DFT results

Q: What does PET-OMat-S (machine-learned potential) give for Pb4BaTe2S3 (Imm2)?
A: The average volume per atom is 31.8 Å³/atom.

Q: What does r²SCAN give for the (10-11) Cr6YGe6 surface (P6/mmm) (11.6-Å-thick slab)?
A: The specific surface energy is 1.81 J m-2.

Measurements on TaS2 (Fmm2) find a volume of 35.06 Å³/atom (diffraction).
Q: What does rVV10 give for 4Hb-tantalum disulphide?
A: The average volume per atom is 19.8 Å³/atom.

Task: estimate the HSE result for a (110) slab of RuBa2NaO6 (~12 Å thick, outermost O replaced by C).
Answer: maximum spin magnetic moment on a single atom 1.168 μ_B